DFT results

1. Sc4UN5 (I4/mmm): r²SCAN volume 12 Å³/atom
2. orthorhombic sodium barium manganese silicide Na5Ba2MnSi2 (Amm2, orthorhombic): r²SCAN volume 34 Å³/atom
3. 2H-moly disulfide (P63/mmc, hexagonal): r²SCAN+rVV10 volume 18 Å³/atom; vs expt.: volume = 17.73 Å³/atom (diffraction)
4. rhombohedral Cu4Zn3 intermetallic (R-3m, rhombohedral): r²SCAN volume 12 Å³/atom
5. Rb2Pd3S4 (Fmmm): PBE volume 26 Å³/atom
6. monoclinic Ca5O8Cl2 (C2, monoclinic): r²SCAN volume 16 Å³/atom
7. cubic NdMg2Cd intermetallic (Fm-3m, cubic): r²SCAN volume 24 Å³/atom
8. MnTi3O6 (C2/c): r²SCAN+U volume 11 Å³/atom
9. monoclinic PbB6O10 (C2/c, monoclinic): HSE06 volume 12 Å³/atom
10. thortveitite-type scandium pyrosilicate: PBE volume 12 Å³/atom; vs expt.: volume = 11.47 Å³/atom (diffraction)
11. YGaGeO5 (Pbam), no spin: r²SCAN volume 11 Å³/atom
12. monoclinic strontium lutetium hafnium oxide SrLu2HfO6 (P21, monoclinic): r²SCAN volume 14 Å³/atom
13. K2Fe3Se4 (Ibam): r²SCAN volume 24 Å³/atom
14. Ba3In2O6 (I4/mmm): PBE volume 18 Å³/atom; vs expt.: volume = 17.29 Å³/atom (diffraction)
15. monoclinic VZn6 intermetallic (C2/m, monoclinic): r²SCAN volume 15 Å³/atom
16. tetragonal trithallium lead pentabromide (I4/mcm, tetragonal): PBE volume 37 Å³/atom; vs expt.: Tl3PbBr5 (P212121): volume = 33.08 Å³/atom (diffraction)